| Crystal | Space group | Case | expt. | Theory | Remark | Result |
|---|---|---|---|---|---|---|
| cubic cadmium sulfide | F-43m, No. 216 | - | - | PBE+D3(BJ) | - | relative energy vs. the wurtzite polymorph 0.96 meV/atom |
| CdGeO4Sn2 | Cm, No. 8 | at 2 GPa | - | rev-vdW-DF2 | doubtful | reciprocal of the direction-averaged inverse hole effective mass 1.502 m_0 |
| Fe4RhCo3 | P4/mmm | - | - | revPBE | - | average DOS within approximately ±0.2 eV of the Fermi level 0.784 states/eV per atom; near-EF spin polarization -61.31 %; maximum spin magnetic moment on a single atom 2.871 μB |
| indium aluminum phosphide (InAlP2) | P-4m2, No. 115 | biaxially strained by +0.5% in the (001) plane | Al0.5In0.5P (alloy, F-43m): smallest direct gap = 2.69 eV (film, 5 K) | B3PW91 | - | calculated bandgap 2.8 eV |
| HfZrO4 (HZO) | Pmmn, No. 59 | - | - | SevenNet-l3i5+D3(BJ) (machine-learned potential) | - | bulk modulus 177 GPa |
| lithium iron zirconium oxide (LiFeZr2O6) | Amm2, No. 38 | - | - | PET-OMat-S (machine-learned potential) | not the ground state; without LO-TO splitting | highest optical phonon frequency at Γ 806 cm-1 |
| Na3Sb | Pmm2 | at 1 GPa | Na3Sb (P63/mmc) at ambient pressure: volume = 29.48 Å³/atom (diffraction) | DFT (LDA) | - | volume per atom 26 Å3/atom |
| LaGe (lanthanum monogermanide) | Pnma, No. 62 | - | - | WC | - | average DOS within approximately ±0.2 eV of the Fermi level 0.875 states/eV per atom |
| Mg2Si | Fm-3m | - | volume = 21.34 Å³/atom (diffraction) | AM05 | - | volume per atom 21 Å3/atom |
| RbNa3O2 | P-3m1 | on the lattice of RbAg3O2 | - | DFT (PBE) | - | mean nearest-neighbour distance 2.381 Å; average nearest-neighbor distance at the 2-coordinate Na site 2.137 Å |
| Si4GeCSn2 | Cm | - | - | revPBE+D3(BJ) | - | calculated bandgap 0.0 eV |
| AgSeTe2 | I4/mmm, No. 139 | uniaxially strained by -1.5% along [001] | - | SevenNet-l3i5 (machine-learned potential) | - | strain energy 1.764 meV/atom; axial stress under uniaxial loading (tensile positive) -1.430 GPa |
| Co2NiSn2S2 | C2/m | +2% uniaxial strain along [001], other dimensions held | - | DFT (PBE) | - | average DOS within approximately ±0.2 eV of the Fermi level 0.884 states/eV per atom; strain energy 2.976 meV/atom; axial stress under uniaxial loading (tensile positive) 2.786 GPa |
| WC (tungsten carbide) | Fm-3m, No. 225 | biaxially strained by -1% in the (110) plane | - | MACE-MPA-0 (machine-learned potential) | - | lowest ω_opt(Γ) (< 0 if imaginary) -172.1 cm-1 |
| SnSeO5 | Pnma | - | - | DFT (PBE) | - | lowest ω_opt(Γ) (< 0 if imaginary) -189.4 cm-1 |
| RbN3 | P4/mmm | - | - | DFT (r2SCAN) | - | electron effective mass 0.63 m_0 |
| C2SiZr | R3m, No. 160 | uniaxially strained by -0.8% along [0001] | - | PET-MAD-S 1.6 (machine-learned potential) | - | volume per atom 13 Å3/atom |
| strontium hafnium tin oxide (Sr2HfSnO6) | I4/m, No. 87 | uniaxially strained by -1% along [110] | - | DFT (LDA) | - | strain energy 1.083 meV/atom; axial stress under uniaxial loading (tensile positive) -2.707 GPa |
| wurtzite HgS | P63mc | -1.2% uniaxial strain along [11-20] | - | Stillinger-Weber (force field) | - | lowest ω_opt(Γ) (< 0 if imaginary) 54.51 cm-1 |
| tin platinum sulfide (SnPtS4) | P-3m1, No. 164 | - | - | r²SCAN+rVV10 | - | volume per atom 21 Å3/atom |
| zirconium tungsten molybdenum sulfide (ZrWMo2S8) | Pmm2, No. 25 | uniaxially strained by +2% along [100] | - | PBE+D3(BJ) | - | strain energy 3.931 meV/atom; axial stress under uniaxial loading (tensile positive) 3.442 GPa |
| strontium hafnium niobium oxide (Sr2HfNbO6) | P4/mmm, No. 123 | - | - | DFT (PBEsol) | - | formation energy -3.2 eV per atom |
| B3 zinc oxide | - | - | a = 4.463 Å (zinc blende); ZnO (wurtzite, P63mc): density = 5.67 g/cm³ (300 K) | DFT (r2SCAN) | - | mass density 5.692 g/cm3; mean nearest-neighbour distance 1.976 Å; a-axis length 4.562 Å; average nearest-neighbor distance at the 4-coordinate O site 1.976 Å |
| CaFeOS | Cmc2_1, No. 36 | biaxially strained by -0.5% in the (001) plane | - | DFT (PBE) | - | longest O–neighbour distance in the first coordination sphere 1.881 Å; lattice strain perpendicular to the (001) planes 0.576 % |
| N2OSiZr | Cc, No. 9 | - | - | DFT (LDA) | - | lowest ω_opt(Γ) (< 0 if imaginary) 117.4 cm-1 |
| CLiNO | R3m, No. 160 | - | - | DFT (LDA) | - | electron effective mass 0.69 m_0 |
| gold aluminum gallium selenide (Au3Al2GaSe6) | Cm, No. 8 | - | - | DFT (PBEsol) | - | volume per atom 25 Å3/atom |
| intermetallic MoCo2 | Fd-3m, No. 227 | biaxially strained by +2.4% in the (001) plane | - | r²SCAN+rVV10 | - | net magnetization 1.3 μB/atom |
| Ca2O6SnTe | C2/m, No. 12 | - | - | DFT (PBE) | - | formation energy -2.0 eV per atom |
| Cd4ZnTe5 | Imm2 | -1.5% biaxial strain in the (001) plane | - | optB88-vdW | - | electron effective mass 0.05 m_0 |
| zirconium niobium silicide (ZrNbSi4) | C2/m, No. 12 | - | - | LAK | - | average DOS within approximately ±0.4 eV of the Fermi level 0.355 states/eV per atom |
| vanadium platinum palladium silicide (VPtPd2Si4) | Pm, No. 6 | - | - | PET-OMat-S (machine-learned potential) | - | bulk modulus 150 GPa |